Simulation summary

Within HSE06, BeCdGe2As4 (I-4) is found to have a computed smallest direct gap of 1.11 eV and a computed Eg (with SOC) of 0.90 eV.
Within r2SCAN, AlMoFe2 (Fm-3m, #225) is found to have an E_f of -0.11 eV/atom.
Ti4CuGa3Ge2 (P2/m) was studied in r2SCAN, where its E_f equals -0.44 eV/atom.
Ni2CaLiGe2 (P-3m1, #164) was studied in r2SCAN, where its ρel-ph (T = 300 K, lowest-resistivity direction) equals 10.98 μΩ-cm.
HoBr2F (Cmcm, #63) was studied in HSE06 (remark: 4f levels left out), where its computed energy band gap equals 5.48 eV.
Within r2SCAN, double perovskite ReMnCa2O6 (P2_1/c, #14) is found to have a largest site-resolved magnetic moment of 3.86 μ_B, a spontaneous magnetization of 0.00 T and a ferromagnetic stabilization energy relative to the lowest competing magnetic order of -23 meV per magnetic atom. As measured, it has an ordered moment of 4.35 μB (monoclinic double perovskite, for Mn, 2 K, neutron powder diffraction).
Within r²SCAN+DMFT at 600 K with no U on the anions, paramagnetic, at long wavelengths, VSi2O6 (C2/c, #15) is found to have a long-wavelength refractive index from DMFT of 2.06.
stannite-type CFTSe was studied in HSE06, where its computed smallest direct gap equals 1.03 eV. In the lab, Cu2FeSnSe4 (stannite, I-42m) shows a band gap of 1.1 eV (sputtered and selenized film).
Sc3SnN (Pm-3m) was studied in r2SCAN, where its modulus of rigidity equals 83 GPa and its Young's modulus equals 201 GPa.
Sr2IrO4 (I4/mmm) was studied in r2SCAN, where its modulus of rigidity equals 68 GPa and its Young's modulus equals 178 GPa.
Within r²SCAN+DMFT at 600 K with a fixed double counting, paramagnetic, from the conductivity under 0.5 eV, Fe3TbB2 (P6/mmm, #191) is found to have a DMFT plasma energy from the partial conductivity sum rule with a cutoff of 0.5 eV of 4.45 eV.
Ta5Nb5Mo2 (C2/m) was studied in r2SCAN, where its D_calc equals 12.30 g/cm3, its E_hull (compound itself excluded from the hull) equals 31 meV atom⁻¹, its cohesive energy equals 6.98 eV/atom and its DOS at the Fermi level equals 1.12 per eV per atom.
FeAs2O6 (P-31m, #162) (temperature: 300) was studied in Boltzmann equation in PET-OMat, on a structure that the potential relaxed and DFT didn't, where its average phonon linewidth as a percentage of frequency at room temperature from a BTE calculation with a machine learning potential (MLP) equals 1.10 %, its MLIP-BTE fraction of phonon thermal conductivity arising from intermode tunneling at room temperature equals 3.00 %, its MLIP-BTE ratio of four-phonon to total scattering for heat-conducting modes at room temperature equals 5.0 % and its MLIP-BTE mean free path Λ50 at 50% thermal conductivity accumulation at room temperature equals 33.5 nm.
Within HSE06, Li7NbO6 (R3) is found to have a computed smallest direct gap of 5.70 eV, a D_calc of 3.10 g/cm3 and an E_hull (compound itself excluded from the hull) of 37 meV atom⁻¹.
Within a fit to the RPA's screening (on r²SCAN's bands), GaZn3LiS5 (P1, #1) is found to have a range-separation parameter μ of 1.26 Å⁻¹.
Ga4RhLa (Cmcm, #63) was studied in r2SCAN, where its E_f equals -0.69 eV/atom.